[hybrid DFT (HSE06)] CuKPdS5 (P2_1/m): theoretical smallest valence-to-conduction band separation at the same k-point = 2.08 eV
[hybrid DFT (HSE06)] karrooite (MgO5Ti2): electron Fermi-surface complexity factor calculated with the HSE06 hybrid functional = 2.5, HSE06 conduction-band effective mass in the light-mass direction = 0.95 m0, HSE06 electron effective mass along the heaviest direction = 46.69 m0, smallest HSE06-calculated vertical energy difference between the electron band and the next band near the CB edge = 0.14 eV, assured n-type complexity factor calculated with the HSE06 hybrid functional = 2, assured HSE06 electron DOS effective mass = 2.80 m0
[DFT (r2SCAN)] FeCo3Ni3 (R3m): cell volume per atom = 11 Å^3/atom
[hybrid DFT (HSE06)] Zr12Sn3MoO32 (I-43m): theoretical energy band gap = 3.5 eV
[a search for surface states (r2SCAN)] Ba3O4Zn (R-3c): theoretical energy depth to which empty surface states extend into the bandgap = 0.39 eV, theoretical energy by which filled surface states extend into the bandgap = 0.00 eV, theoretical portion of the bandgap spanned by surface states = 0.39 eV
[r2SCAN+U] rock-salt NiO: K0 = 213 GPa; vs experiment: bulk modulus 199 GPa (powder, high-pressure X-ray diffraction)
[DFT (r2SCAN)] ordered Hf0.25Zr0.75C (Pm-3m), (100) slab: r²SCAN ΔE_ads(H) = -0.62 eV
[DFT (r2SCAN)] GdLi (P4/nmm): K0 = 25 GPa
[DFT (r2SCAN)] Ta2As4O11 (P-1): shear modulus of elasticity = 32 GPa, elastic modulus = 73 GPa
[DFT (r2SCAN)] NiSc2Si (P2_1/m): magnetic moment per atom = 0.0 μ_B/atom
[DFT (r2SCAN)] SrPtSn (Pnma), (101) surface: vacuum work function = 2.5 eV
[hybrid DFT (HSE06)] Al2As3In (Cc): theoretical smallest valence-to-conduction band separation at the same k-point = 2.04 eV, theoretical electronic band gap Eg with SOC included = 1.94 eV